According to GFN1-xTB (tight binding), Si5GeN8 (No. 6) (-1.6% biaxial strain in the (100) plane) has a volume per atom of 11.4 Å³/atom. According to DFT (PBE), InGaSe3 (No. 12) has a volume per atom of 26.4 Å³/atom. At the DFT (r2SCAN) level, CuAuRe2O8 (No. 82) shows a volume per atom of 13.2 Å³/atom. At the DFT (PBEsol) level, Ti7NiSi8 (Pm) (+1.2% biaxial strain in the (001) plane) shows a volume per atom of 14.4 Å³/atom. According to DFT (r2SCAN), Al2AsN (No. 123) (-3% uniaxial strain along [100]) has a volume per atom of 13.3 Å³/atom. According to PBE+D3(BJ), In3GaSe2S2 (No. 156) has a volume per atom of 26.5 Å³/atom. As measured, CuBr (F-43m) has a volume of 23.09 Å³/atom (diffraction). According to PBE+D3(BJ), gamma-CuBr (F-43m) (started as I-4m2) has a volume per atom of 22.5 Å³/atom. At the DFT (PBEsol) level, CoAgSi2As2 (No. 160) shows a volume per atom of 16.5 Å³/atom. At the DFT (PBE) level, CuPSe2 (R3m) shows a volume per atom of 22.5 Å³/atom. At the DFT (PBEsol) level, Heusler MnRu2Si (+1.5% biaxial strain in the (001) plane) shows a volume per atom of 12.7 Å³/atom. As measured, MoTe2 (P63/mmc) has a volume of 24.96 Å³/atom (diffraction). At the rev-vdW-DF2 level, 2H-MoTe2 (P63/mmc) shows a volume per atom of 25.4 Å³/atom. According to PET-OMat-S+D3(BJ) (machine-learned potential), Y2ScInN4 (No. 139) has a volume per atom of 13.3 Å³/atom. Experimentally, TiN (Fm-3m) has a volume of 9.49 Å³/atom (diffraction). At the DFT (PBEsol) level, rock-salt TiN (Fm-3m) shows a volume per atom of 9.3 Å³/atom. At the DFT (PBEsol) level, Ti3Bi (No. 194) shows a volume per atom of 18.0 Å³/atom. At the DFT (PBEsol) level, In2Al2N3P (No. 25) (+2.25% biaxial strain in the (001) plane) shows a volume per atom of 15.0 Å³/atom. At the DFT (PBE) level, Sc2InN3 (No. 164) (+1% biaxial strain in the (0001) plane) shows a volume per atom of 12.1 Å³/atom.